Formula & Space group & System & Method & Calculated band gap [eV] & experimental value \\
\hline
As2SnZn & P-4m2 & - & HSE06 & 0.2 & As2SnZn (I-42d): band gap = 0.59 eV (single crystal) \\
cubic O3SnTi & Pm-3m & constrained to the PbTiO3 lattice & HSE06 & 2.0 & unstrained O3SnTi (R-3): band gap = 1.82 eV (powder, diffuse reflectance) \\
Al2InN4Sc & P2/m & - & PBE0 & 3.8 & - \\
alpha-quartz GeO2 & P3221 & -1.2% biaxial strain in the (0001) plane & HSE06@PBE & 5.1 & unstrained GeO2 (hexagonal, quartz type, P3121): band gap = 6.6 eV \\
Ge2Sb2Te5 & P1 & P1 ordered phase, 50% dissimilar pairs & PBEsol0 & 1.4 & Ge2Sb2Te5 (amorphous): optical gap = 0.7 eV (approximate) \\
MnP-type GePt & - & - & vdW-DF-cx & 0.0 & band gap = 0 eV (B31, a metal, no gap) \\
rutile O2Ti & - & - & PBE0 & 4.2 & band gap = 3.0 eV (rutile, direct) \\
BInN2 & R3m & - & GW (G0W0@PBE) & 1.6 & - \\